Simulation summary

Compound & Space group & Case & Theory & Remark & Result & measured \\
\hline
VSnS4 & P2/m & sheet, 1 layer & PBE+D3(BJ) & - & maximum site-projected spin moment 0.823 Bohr magnetons & - \\
Ni2GeSi & P21/m & (010) surface, 6.8 Å film & DFT-PBEsol & - & average nearest-neighbour interatomic distance 2.268 Å; height difference between the highest and lowest nuclei in the film 5.322 Å; shortest nearest-neighbor distance 2.239 Å & - \\
Fe & - & (110) film, about 8 Å thick, with Ru for the outermost Fe & WC & - & net magnetization 1.34 μ_B/atom & - \\
AlN(10$\bar{1}$0) slab & - & 10.8 Å film & DFT (r2SCAN) & - & electron affinity 2.62 eV & AlN (wurtzite, P63mc): electron affinity 1.9 eV (298 K) \\
tetragonal CdMgZn$_2$Se$_4$ & P$\bar{4}$2m, tetragonal & neutral Zn vacancy (V$_\text{Zn}$), 32-atom cell & DFT-PBE & doubtful: the moment doesn't fit the electron count, so bands are partly filled on this k-mesh & calculated largest energy gap near the Fermi level 1.297 eV; calculated occupied-unoccupied gap 0.000 eV & - \\
AuBeSb & Cmc21 & neutral Au-on-Sb antisite, 24-atom cell & DFT-PBEsol & - & mean radial displacement of the defect's first coordination shell (positive outward) -0.094 Å; maximum host-atom displacement Δr$_{max}$ 0.354 Å & - \\
Cd3Hg2S5 & R3m & neutral Cd vacancy (site 3 of 3), 30-atom cell & DFT (LDA) & doubtful & M$_{tot}$ per cell 0.342 Bohr magnetons; maximum site-projected spin moment 0.082 Bohr magnetons & - \\
LaAl4 & I4/mmm & (100) surface, 8.7 Å film & WC & - & vacuum work function 3.59 eV & - \\
tiemannite (HgSe) & - & (110) face, 19.9 Å film & HSE06+D3(BJ) & - & calculated bandgap energy 0.52 eV & bulk HgSe (F-43m): band gap 0.0 eV (zero-gap material) \\
PtSeTe & P-3m1 & Rh substituting for Pt (next to 6 Te), 1 in 8 & DFT-PBE & - & substitution energy -0.11 eV & - \\
Al2In2BP5 & Cm & - & SevenNet-0 (machine-learned potential) & - & V/N 20.5 Å^3/atom & - \\
In & - & (110) slab, about 10 Å thick & DFT-PBE & - & electronic DOS in a window of about ±0.2 eV centered on the Fermi energy 0.470 states/eV per atom & - \\
orthorhombic W$_4$MoN$_5$ & Amm2, orthorhombic & Zr dopant on a W site (Zr$_\text{W}$) (site 3 of 4), 12.5% Zr & r²SCAN+SOC & - & electronic DOS in a window of about ±0.4 eV centered on the Fermi energy 0.472 states/eV per atom & - \\
orthorhombic LiLa$_5$Si$_4$ & Amm2, orthorhombic & - & r²SCAN+D3(BJ) & doubtful: it includes the strain energy of another functional's geometry & mixing energy relative to La$_3$Si$_2$ and Li$_3$Si$_2$ in the P4/mbm structure 28.91 meV/atom & - \\
tetragonal NiAg$_2$Al$_3$ & P4/mmm, tetragonal & neutral Ag on the Ni site (Ag$_\text{Ni}$), 24-atom cell, from the pure elements & MACE-MPA-0 (machine-learned potential) & - & formation energy E$_f$ 1.79 eV & - \\
rhombohedral InSbSTe$_2$ & R3m, rhombohedral & ultrathin sheet, 2 layers & MS2 & - & calculated direct band gap 0.862 eV & - \\
GeCrTe$_3$ & - & Sb dopant on a Ge site (Sb$_\text{Ge}$) in a sheet, 1 in 6 & SevenNet-0 (machine-learned potential) & - & substitution energy 0.18 eV & - \\
trigonal AlBN$_2$(11$\bar{2}$0) slab & P3m1, trigonal & 8.6 Å film & r²SCAN+rVV10 & - & electron affinity 2.25 eV & - \\
rhombohedral CdSiAs$_2$(11$\bar{2}$0) slab & R3m, rhombohedral & 8.3 Å film & DFT (LDA) & - & electron affinity 4.65 eV & CdSiAs2 (chalcopyrite, I-42d): electron affinity 3.85 eV \\
wurtzite CdSe & P63mc & - & PBE+D3(BJ) & - & V/N 29.0 Å^3/atom & volume 28.05 Å³/atom (diffraction) \\
BaCaTi2O6 & P4mm & neutral O vacancy (site 3 of 4), 30-atom cell, from the pure elements & DFT-PBE & - & formation energy E$_f$ 5.30 eV & - \\
alpha-cristobalite SiO2 & P41212 & (100) surface, 10.1 Å film & AM05 & doubtful: it includes the strain energy of another functional's geometry & specific surface energy 1.98 J/m2 & SiO2 (amorphous): mean surface energy 0.259 J/m² (296 K, surface enthalpy, dried precipitated silica gel, heat of solution calorimetry) \\
orthorhombic Sn$_2$PbSi & Pmm2, orthorhombic & - & DFT-PBEsol & - & electronic DOS in a window of about ±0.4 eV centered on the Fermi energy 0.178 states/eV per atom & - \\
monoclinic MoTe$_2$ & - & - & PBE+D3(BJ) & - & average spacing between neighboring layers 6.609 Å & - \\